Calculations on In6Fe6Eu (Immm) with PBE+U yield an a-axis length of 5.345 Å, a unit cell dimension b of 9.260 Å and a length of lattice vector c of 9.373 Å. With PBE, we obtain for PdAg4Cd2In (R-3m) (at 6 GPa) an a-axis length of 4.633 Å, a length of lattice vector c of 22.95 Å, a D_calc of 10.24 g cm⁻³, a mean nearest-neighbor separation of 2.803 Å, a minimum first-shell distance around Ag of 2.764 Å and a largest Ag–ligand distance in the first coordination shell of 3.321 Å. Calculations on Ca4Co6MoO16 (Fmm2) with PBE+U yield an a-axis length of 13.49 Å, a unit cell dimension b of 13.55 Å and a length of lattice vector c of 9.648 Å. Calculations on MoReS3Se (P3m1) with PBE+D3(BJ) yield an a-axis length of 3.133 Å, a length of lattice vector c of 12.32 Å, a D_calc of 7.248 g cm⁻³, a mean nearest-neighbor separation of 2.417 Å, a minimum first-shell distance around Re of 2.363 Å and a largest Re–ligand distance in the first coordination shell of 2.583 Å. Calculations on L12 SnPt3 with PBE yield an a-axis length of 4.060 Å, a D_calc of 17.47 g cm⁻³ and a mean nearest-neighbor separation of 2.871 Å. When it is measured, a = 4.01 Å (L1_2, 298 K). Calculations on BaNiF4 (Cmc21) (+0.75% uniaxial strain along [100]) with PBEsol yield an a-axis length of 4.167 Å, a unit cell dimension b of 14.34 Å, a length of lattice vector c of 5.731 Å, a D_calc of 5.274 g cm⁻³, a mean nearest-neighbor separation of 2.082 Å and a minimum first-shell distance around Ba of 2.604 Å. When BaNiF4 (Cmc21) is measured, a = 4.159, b = 14.492, c = 5.808 Å (296 K, diffraction, on the paper's own axes). Calculations on Sb2Te3 (R-3m) with PBE+D3(BJ) yield an a-axis length of 4.272 Å, a length of lattice vector c of 29.87 Å, a D_calc of 6.610 g cm⁻³ and a mean nearest-neighbor separation of 3.034 Å. Experiment gives it a = 4.25, c = 30.4 Å (tellurantimony, tellurobismuthite type) and a density of 6.5 g/cm³ (300 K). Calculations on Re (Fm-3m) with PBE yield an a-axis length of 3.913 Å, a D_calc of 20.64 g cm⁻³ and a mean nearest-neighbor separation of 2.767 Å. As measured, Re (hexagonal, P63/mmc) has a density of 21 g/cm³ (293.15 K). Calculations on Mg2Ca2OF6 (Pmmn) (-1% (001) biaxial strain) with PBEsol yield an a-axis length of 6.949 Å, a unit cell dimension b of 7.366 Å, a length of lattice vector c of 5.233 Å, a D_calc of 3.208 g cm⁻³, a mean nearest-neighbor separation of 2.072 Å and a minimum first-shell distance around O of 1.988 Å. Calculations on V2Ti3Si3 (P63/mcm) with r2SCAN yield an a-axis length of 7.314 Å, a length of lattice vector c of 4.925 Å, a D_calc of 4.800 g cm⁻³, a mean nearest-neighbor separation of 2.529 Å, a minimum first-shell distance around Ti of 2.551 Å and a largest Ti–ligand distance in the first coordination shell of 3.118 Å. Calculations on hexagonal GaN (+1.2% (11-20) biaxial strain) with PBE yield an a-axis length of 3.243 Å, a length of lattice vector c of 5.307 Å, a D_calc of 5.808 g cm⁻³, a mean nearest-neighbor separation of 1.975 Å, a minimum first-shell distance around Ga of 1.975 Å and a largest Ga–ligand distance in the first coordination shell of 1.993 Å. In the lab, unstrained GaN (wurtzite, P63mc) shows a = 3.189, c = 5.186 Å (298 K) and a density of 6.1 g/cm³ (300 K). With r2SCAN, we obtain for Cu3InO2 (Pmma) an a-axis length of 7.080 Å, a unit cell dimension b of 5.774 Å, a length of lattice vector c of 4.551 Å, a D_calc of 6.025 g cm⁻³, a mean nearest-neighbor separation of 1.936 Å and a minimum first-shell distance around In of 2.402 Å.